Simulation summary

According to r2SCAN, ordered Ta0.5Nb2.5Ir (I4/mmm, tetragonal) has a calculated band gap of 0.00 eV. According to Hartree-Fock, ordered CdS0.25Se0.75 (Pmn21, orthorhombic) (pressure: 6 GPa) has a calculated band gap of 7.88 eV. According to HSE06@PBE, sodium tantalum nitride (NaTaN2) (R-3m, rhombohedral) (pressure: 5 GPa) has a calculated band gap of 2.29 eV. According to r2SCAN, TiZn5 (Cmmm) (on the lattice of HfZn5) has a calculated band gap of 0.00 eV. According to WC, intermetallic Dy2CuAu (Fm-3m, cubic) (+1.5% [110]/[001] shear strain) has a calculated band gap of 0.00 eV. At the SCAN0 level, HfSnS4 (P3m1) shows a calculated band gap of 2.89 eV. According to rVV10, intermetallic Ni2PdZn3 (P4/mmm, tetragonal) has a calculated band gap of 0.00 eV. According to B1WC, lithium aluminum telluride (LiAlTe2) (P-3m1, trigonal) has a calculated band gap of 1.29 eV. According to optB86b-vdW, potassium rubidium thallium iodide (KRbTlI3) (C2/c, monoclinic) has a calculated band gap of 3.34 eV. At the LAK level, MgHgSn2As3P (P1) (+2.25% biaxial strain in the (001) plane) shows a calculated band gap of 0.43 eV. At the HSE06 level, chalcopyrite LGSe shows a calculated band gap of 3.16 eV. Experimentally, it has a band gap of 3.4 eV (powder, optical band gap). At the AM05 level, intermetallic W5Cr (P4/mmm, tetragonal) (lattice fixed to that of V5Cr) shows a calculated band gap of 0.00 eV. At the HSE06+D3 level, potassium thallium oxide (KTlO) (R-3m, rhombohedral) shows a calculated band gap of 1.83 eV. According to HISS, V2CO (I41/amd, tetragonal) (lattice fixed to that of Ti2CO) has a calculated band gap of 0.00 eV. At the LDA level, La2Zr2O5Se2 (I4/mmm) (at 6 GPa) shows a calculated band gap of 1.58 eV. At the HSE06 level, ordered NaBr0.25Cl0.75 (Amm2, orthorhombic) (lattice fixed to that of Ag4BrCl3) shows a calculated band gap of 5.83 eV. According to SCAN+rVV10, Lu2O2Te (P-3m1, trigonal) ((10-10) in-plane biaxial strain of +1%, no out-of-plane cell relaxation) has a calculated band gap of 0.38 eV. At the MS-PBEl level, intermetallic Ta2V3Cr (R-3m, rhombohedral) shows a calculated band gap of 0.00 eV. According to HSE06, IrRhPt4Al6 (I4/mmm) has a calculated band gap of 0.00 eV. At the DD-r2SCANH level, Al3PSb2 (Imm2, orthorhombic) ((001) plane strained biaxially by +3%) shows a calculated band gap of 1.52 eV. According to HSE12, GaAl3N3Sb (Cm, monoclinic) has a calculated band gap of 0.00 eV. According to rVV10, CdGa4As4S (R3m, rhombohedral) has a calculated band gap of 0.20 eV. According to HSE03, strontium copper silicide (SrCuSi) (P63/mmc, hexagonal) has a calculated band gap of 0.00 eV. At the r2SCAN+D3(BJ) level, LaAu5 (P6/mmm) shows a calculated band gap of 0.00 eV.